DFT results

Task: estimate the r²SCAN result for a rhombohedral BaIr2O6(10-11) slab in #146.
Answer: γ_surf 0.96 J/m2

Q: What does r²SCAN give for a tetragonal BeZnSi2As4(100) slab in #82?
A: The non-dissociative NH3 adsorption energy with the r2SCAN functional is -1.28 eV.

Task: estimate the HSE result for chalcopyrite ZnSiAs2.
Answer: calculated energy gap 1.78 eV
Experimentally, it has a band gap of 1.7 eV.

Q: What does RPA, on RPBE's structures give for a tetragonal ThRu2Si2(001) slab in #139?
A: The RPA adsorption energy of CO is -0.57 eV.